crystal  symmetry  system  theory  result  expt.
potassium arsenide (K7As3)  Amm2, no. 38  -  HSE06 hybrid DFT  calculated least direct gap 0.75 eV; density 2.28 g/cm³  -
chalcopyrite LiGaSe2  -  -  HSE06 hybrid DFT  volume 23.4 Å³ per atom  LiGaSe2 (Pna21): volume = 22.98 Å³/atom (diffraction)
hafnium tungsten nitride (HfWN2)  P6_3/mmc, no. 194  -  r2SCAN meta-GGA  density 14.90 g/cm³; cohesive energy 6.93 eV/atom; states at Fermi level 0.184 per eV per atom  -
CsSbSe3  P-1, no. 2  -  HSE06 hybrid DFT  calculated least direct gap 1.66 eV  -
Cs3Sr2Br2Cl5  I4/mmm, no. 139  -  r²SCAN0  volume 39.0 Å³ per atom  -
radium erbium oxide (Ra3Er4O9)  R-3, no. 148  -  r2SCAN meta-GGA  volume 17.0 Å³ per atom  -
NaCl-type MoH  -  -  r2SCAN meta-GGA  volume 8.7 Å³ per atom  -
vacancy-ordered double perovskite Cs2HfBr6  -  -  DFT (PBE)  net moment 0.00 μB per atom  -
Ni2In-type MnCoGe  -  -  r2SCAN meta-GGA  volume 12.7 Å³ per atom  -
Hg2As3Cl  C2/c, no. 15  -  HSE06 hybrid DFT  calculated least direct gap 1.91 eV  -
LiBa2Ag3S4  P-4m2  -  r²SCAN+rVV10  energy of formation -1.25 eV per atom  -
lithium manganese tin oxide (Li4MnSn2O7)  C2/c, no. 15  -  r²SCAN+U  largest atomic moment 4.15 μB; magnetisation 0.00 T; lead of parallel spins over the best other order -3 meV per magnetic atom  -
FeOsO4  P21212  -  r²SCAN+U  largest atomic moment 3.85 μB; magnetisation 0.00 T; lead of parallel spins over the best other order -167.6 meV per magnetic atom  -
zirconium molybdenum beryllium silicide (Zr4MoBeSi2)  I4/mcm, no. 140  -  r2SCAN meta-GGA  shear modulus 77 GPa; Young's modulus 195 GPa  -
cesium rubidium bismuth fluoride (Cs2RbBiF6)  P2_1/c, no. 14  -  r2SCAN meta-GGA  volume 23.3 Å³ per atom  Cs2RbBiF6 (Fm-3m): volume = 22.96 Å³/atom (diffraction)
nickel silicide (Ni2Si)  Cmc2_1, no. 36  -  r2SCAN meta-GGA  energy of formation -0.49 eV per atom  Ni2Si (orthorhombic, Pnma): formation enthalpy = -34.1 kcal/mol (298 K)
rubidium thallium gallium fluoride (Rb2TlGaF6)  F-43m, no. 216  -  HSE06 hybrid DFT  calculated least direct gap 6.99 eV; density 4.94 g/cm³; energy above competing phases 20 meV/atom  -
NaCo3CrS5  Cm  -  r2SCAN meta-GGA  energy of formation -0.79 eV per atom  -
cesium sodium platinum antimonide (CsNaPtSb2)  Cmcm, no. 63  -  r²SCAN+rVV10  density 6.32 g/cm³; energy above competing phases 32 meV/atom; cohesive energy 3.27 eV/atom  -
barium lutetium hafnium oxide (Ba2Lu2Hf2O9)  P3, no. 143  -  HSE06 hybrid DFT  volume 14.3 Å³ per atom  -
SrAu  Cmcm  no spin  DFT (PBE)  calculated band gap 0.00 eV  -
sodium silver aluminum selenide (NaAgAl2Se4)  I-4, no. 82  -  HSE06 hybrid DFT  calculated least direct gap 2.92 eV  -
Ti-Nb compound TiNb3  Fm-3m, no. 225  -  DFT (PBE)  bulk modulus 153 GPa  -
Ni4O3F2  P-3m1, no. 164  -  DFT (PBE)  calculated least direct gap 1.31 eV  -
iron oxide (Fe2O3)  Cm, no. 8  -  r²SCAN+U  energy of formation -1.63 eV per atom  Fe2O3 (trigonal, R-3c): formation enthalpy = -822.2 kJ/mol, or -1.704 eV/atom (293 K)
Ba2VSi2O7I  P4bm, no. 100  -  r²SCAN+U  shear modulus 50 GPa; Young's modulus 128 GPa  -
Mn5RuO8  C2/m  -  r2SCAN meta-GGA  volume 11.1 Å³ per atom  -
lithium rhenium iodide (Li2ReI6)  R32, no. 155  -  r²SCAN+rVV10  calculated least direct gap 1.06 eV  -
K2LiCu3S4  C222  -  r2SCAN meta-GGA  density 3.47 g/cm³; cohesive energy 3.53 eV/atom; states at Fermi level 0.74 per eV per atom  -
PdIrF7  Imma  -  DFT (PBE)  volume 16.4 Å³ per atom  -
ZrPtGe  Pnma  -  DFT (PBE)  shear modulus 82 GPa; Young's modulus 211 GPa  -
PX-phase PbTiO3  -  -  HSE06 hybrid DFT  calculated band gap 3.45 eV  -